DFT results

rhombohedral VTaC<sub>2</sub> [No. 166]
functional: MACE-MPA-0 (machine-learned potential)
energy of formation: -0.5 eV/atom

Cs [Fm-3m]
functional: PBE
volume: 117 Å³/atom
experiment: Cs (Im-3m): volume 110.45 Å³/atom (5 K, diffraction)

Cr3AlB4 [Pmmm]
functional: LDA
density of states within about 0.2 eV of the Fermi level: 0.465 states/eV per atom

trigonal Sn<sub>2</sub>PtS<sub>5</sub>Se [No. 156]
functional: PET-OMat-S+D3(BJ) (machine-learned potential)
shear modulus (Hill average): 23.90 GPa
Young's modulus (Hill average): 60.02 GPa
elastic constant C11: 141.5 GPa
elastic constant C12: 42.98 GPa
elastic constant C13: 19.02 GPa
elastic constant C33: 30.70 GPa

delafossite YCuO<sub>2</sub> [No. 166], -0.5% uniaxial strain parallel to [0001]
functional: PBEsol
energy relative to the unstrained cell: 0.274 meV/atom
uniaxial stress, positive in tension: -1.090 GPa

Mg2CdO3 [P-3m1]
functional: PBEsol
mean electron mass: 0.27 m_e

ScPb2TaO6 [Amm2]
functional: PBEsol
lattice constant a: 8.086 Å
lattice constant b: 5.762 Å
lattice constant c: 5.839 Å
density: 8.989 g/cm³
mean distance to the nearest neighbour: 2.040 Å
shortest distance from Sc to its first shell of neighbours: 2.001 Å

trigonal CdSe [No. 154]
functional: PET-OMAD-S+D3(BJ) (machine-learned potential)
remark: doubtful
shear modulus (Hill average): 33.09 GPa
Young's modulus (Hill average): 87.26 GPa
elastic constant C11: 121.6 GPa
elastic constant C12: 54.53 GPa
elastic constant C13: 64.31 GPa
elastic constant C33: 112.5 GPa
experiment: CdSe (P63mc): shear modulus 15.3 GPa, Young's modulus 50 GPa

monoclinic Mg<sub>2</sub>FeZn<sub>2</sub>O<sub>5</sub> [No. 12]
functional: PBE+U
energy of formation: -2.2 eV/atom

rutile SnO2 [P42/mnm], -0.8% uniaxial strain along [001]
functional: PBE+D3(BJ)
energy relative to the unstrained cell: 0.771 meV/atom
uniaxial stress, positive in tension: -2.426 GPa

trigonal Ba<sub>2</sub>GeVS<sub>6</sub> [No. 164]
functional: WC
net moment: 0.1 μB/atom

Bi2O2Te [R3m], at 4 GPa
functional: rev-vdW-DF2
change in volume: -7.133 %

monoclinic In<sub>2</sub>GeSiO<sub>7</sub> [No. 8]
functional: AM05
remark: doubtful
hole mass (harmonic mean over directions): 1.774 m_e

monoclinic Mn<sub>3</sub>FeP<sub>4</sub> [No. 6], (010)-plane biaxial strain: +1.5%
functional: AM05
net moment: 0.4 μB/atom

monoclinic VCuBr<sub>2</sub>F [No. 10], at p = 10 GPa
functional: PBEsol+U
largest spin moment on one atom: 2.655 μB

ScCr2 [P63/mmc]
functional: r2SCAN
density: 5.596 g/cm³
mean distance to the nearest neighbour: 2.619 Å
lattice constant a: 5.046 Å
lattice constant c: 8.018 Å
mean distance from the Sc site to its 16 nearest neighbours: 2.963 Å